ScAgTe2 [P-421m] by DFT-LDA → atomic volume 25 Å³/atom
W2Nb [Cmmm] by AM05 → atomic volume 16 Å³/atom
Si3C [R3m], pressurized to 2.5 GPa by vdW-DF2 → atomic volume 16 Å³/atom
NbMo3S4Se2Te2 [P3m1] by r2SCAN+D3(BJ) → atomic volume 21 Å³/atom
Ba2CoGa [R3m] by HSE → atomic volume 36 Å³/atom
hcp Ar [P63/mmc], pressurized to 2 GPa by r2SCAN+D3(BJ) → atomic volume 29 Å³/atom
BaZrAsPO8 [Cm], -0.8% biaxial strain parallel to (001) by PET-OMAD-S+D3(BJ) (machine-learned potential) → atomic volume 15 Å³/atom
RhCuTe4 [P2/m], at 8 GPa by MACE-MPA-0 (machine-learned potential) → atomic volume 22 Å³/atom
V4CN [C2/m] by r²SCAN → atomic volume 11 Å³/atom
orthorhombic perovskite CaTiO3 by HSE → atomic volume 11 Å³/atom [experiment: volume 11.18 Å³/atom (diffraction)]
SrAuP [P63/mmc] by PET-OMat-S (machine-learned potential) → atomic volume 24 Å³/atom
Ba3SrAu2O4I2 [Cm] by optB88-vdW → atomic volume 28 Å³/atom
TiSiO4 [I-4m2] by MS-PBEl → atomic volume 10 Å³/atom
cubic CsK2Sb by r²SCAN → atomic volume 40 Å³/atom
TiTa3Si2 [Fmm2] by GGA-PBEsol → atomic volume 16 Å³/atom
CaYZn4 [Immm] by vdW-DF3-opt2 → atomic volume 20 Å³/atom